First-principles data

formula  space group  case  experiment  method  remark  result
zinc-blende HfC  F-43m  -  -  GLLB-SC  -  CBM effective mass 0.49 mₑ
tetragonal ordered PbZr0.5Ti0.5O3  P4mm, No. 99  -3.6% biaxial strain in the (110) plane, other dimensions held  -  PBEsol  -  theoretical minimum direct band gap 2.562 eV
tetragonal lanthanum orthoniobate  P-4m2, No. 115  -  -  PBE  doubtful  CBM effective mass 0.64 mₑ
orthorhombic FeTeSe  Pmn2_1, No. 31  +2% biaxial strain in the (001) plane  -  GW (G0W0 from PBE)  -  theoretical minimum direct band gap 0.759 eV
Au  Fm-3m  -  shear modulus 28 GPa (hard), Young's modulus 80 GPa (fcc, 293 K), C11 186 GPa (fcc), C12 163.8 GPa (fcc, single crystal, 298 K, adiabatic)  PBE+rVV10L  -  DOS near EF (about ±0.2 eV) 0.290 states/eV per atom; ⟨vF⟩ 13.29 10⁵ m/s; modulus of rigidity (Hill average) 21.05 GPa; Hill-averaged Young's modulus 60.37 GPa; elastic tensor component C11 167.5 GPa; elastic tensor component C12 143.8 GPa
cubic CsKTeCl6  F-43m, No. 216  +4.5% biaxial strain in the (111) plane, other dimensions held  -  HSE06  -  theoretical minimum direct band gap 3.723 eV
rhombohedral nickel monoaluminide  R-3m, No. 166  started as C2/m  NiAl (Pm-3m): volume 11.96 Å³/atom (diffraction)  PET-OMAD-S (machine-learned potential)  -  V/N 12.2 A^3/atom
AlSc2Ga3N6  P3m1  -2% uniaxial strain along [0001]  -  PBEsol  -  CBM effective mass 0.43 mₑ
cubic ordered Al0.75In0.25N  Pm-3m, No. 221  -  -  r2SCAN  -  theoretical band-gap energy 2.73 eV
tetragonal Fe2PtPd  P4/mmm, No. 123  -  -  optB88-vdW  doubtful: it includes the strain energy of another functional's geometry  relative energy E_rel (reference: Pmmm ordering) -1.337 meV atom⁻¹
tetragonal Ba3SnTi2O9  P4/mmm, No. 123  -  -  PBEsol+U  doubtful  reciprocal of the direction-averaged inverse hole effective mass 1.138 mₑ
rhombohedral TiCu  R-3m, No. 166  -  -  EAM (force field)  doubtful: it relaxed to a cell whose proportions differ from the given one's by over 8%  K0 90 GPa